First-principles data

Formula & Symmetry & Theory & Remark & Result & lab value \\
\hline
K3NaSn3Se8 & P4/nbm & vdW-DF3-opt2 & - & energy of formation -0.77 eV/atom & - \\
orthorhombic Re$_3$B & Cmcm, No. 63 & B3LYP & - & volume 12.6 Å³/atom & volume = 12.21 Å³/atom (diffraction) \\
SrGe2 & P-3m1 & HSEsol & - & calculated band gap 0.00 eV & - \\
tetragonal WOCl$_4$ & I4, No. 79 & PBE0 & - & highest phonon at Γ with LO-TO splitting 970 cm⁻¹ & - \\
orthorhombic CaSnO$_3$ & Pnma, No. 62 & PBE & - & volume 12.8 Å³/atom & volume = 12.42 Å³/atom (diffraction) \\
Ru2VSi & Fm-3m & revTPSS & in its own antiferromagnetic order & net moment 0.00 μB/atom & - \\
ceria (CeO$_2$) & - & HSEsol & - & isotropic shear modulus 90.4 GPa; isotropic Young's modulus 239 GPa; isotropic Poisson's ratio 0.320; elastic constant C11 419 GPa; elastic constant C12 122 GPa; elastic constant C13 122 GPa & shear modulus = 82.7 GPa (cubic fluorite, ceramic, ultrasonic shear sound speed and XRD density), Young's modulus = 249 GPa (fluorite, polycrystal, 298 K), Poisson's ratio = 0.311 (cubic), C11 = 403 GPa (Brillouin scattering), C12 = 105 GPa (Brillouin scattering) \\
orthorhombic LiClO$_4$ & Pnma, No. 62 & vdW-DF2 & - & volume 12.4 Å³/atom & volume = 12.05 Å³/atom (diffraction) \\
monoclinic Li$_2$ZrO$_3$ & C2/c, No. 15 & r2SCAN+D3 & - & energy of formation -3.01 eV/atom & formation enthalpy = -1757.3 kJ/mol (298 K) \\
α-GeSe & Pnma, No. 62 & HSE06 & - & lattice constant a 11.082 Å; lattice constant b 3.804 Å; lattice constant c 4.559 Å & a = 10.84 Å (orthorhombic layered alpha phase, powder, Pnma setting, X-ray diffraction reference card, on the paper's own axes) \\
CdSiP2 & I-42d & revTPSS & - & bulk modulus 79 GPa & bulk modulus = 97 GPa (chalcopyrite) \\
rock-salt RbCl & Fm-3m & LDA & - & energy of formation -2.12 eV/atom & formation enthalpy = -435.4 kJ/mol (B1, 298.15 K) \\
tetragonal Na$_2$MnGe$_2$Se$_6$ & I4/mcm, No. 140 & PBEsol & - & energy of formation -0.53 eV/atom & - \\
cubic Laves phase TaCo$_2$ & - & r2SCAN0 & - & volume 13.7 Å³/atom & volume = 12.59 Å³/atom (diffraction) \\
cubic BaTiO$_3$ & - & HSE06 & - & lattice constant a 3.976 Å & a = 4.018 Å (cubic perovskite, above 120 C) \\
K2Mn(SO4)2·2H2O & P-1 & optB86b-vdW & - & calculated least direct gap 2.56 eV & - \\
defect chalcopyrite ZnGa$_2$Se$_4$ & - & r2SCAN & - & lattice constant a 5.569 Å; lattice constant c 10.929 Å & a = 5.496, c = 10.99 Å (defect chalcopyrite, 298 K, structure assignment uncertain) \\
Heusler Co$_2$MnSn & - & r2SCAN+D3 & - & volume 13.0 Å³/atom & volume = 13.57 Å³/atom (diffraction) \\
L12 NbRh$_3$ & - & PET-MAD (a learned potential that was trained on r2SCAN), at its own relaxed structure and not DFT's & - & energy of formation -0.58 eV/atom & - \\
CaCl2-type CaBr2 & Pnnm & r2SCAN0 & - & lattice constant a 6.587 Å; lattice constant b 6.931 Å; lattice constant c 4.338 Å & a = 6.584, b = 6.871, c = 4.342 Å (diffraction, on the paper's own axes) \\
rock-salt YN & Fm$\bar{3}$m, No. 225 & r2SCAN & - & energy of formation -1.95 eV/atom & formation enthalpy = -299.2 kJ/mol, or -1.551 eV/atom (cubic, 298 K) \\
cubic Ni$_2$MnIn & Fm$\bar{3}$m, No. 225 & r2SCAN+D4 & - & energy of formation -0.21 eV/atom & formation enthalpy = -98 kJ/mol (give or take 0.021, by direct reaction calorimetry) \\
L12 LuPt3 & Pm-3m & LAK & - & volume 17.4 Å³/atom & volume = 16.33 Å³/atom (diffraction) \\
tetragonal Rh$_2$VSn & I4/mmm, No. 139 & r2SCAN+D4 & - & volume 15.1 Å³/atom & volume = 15.04 Å³/atom (diffraction) \\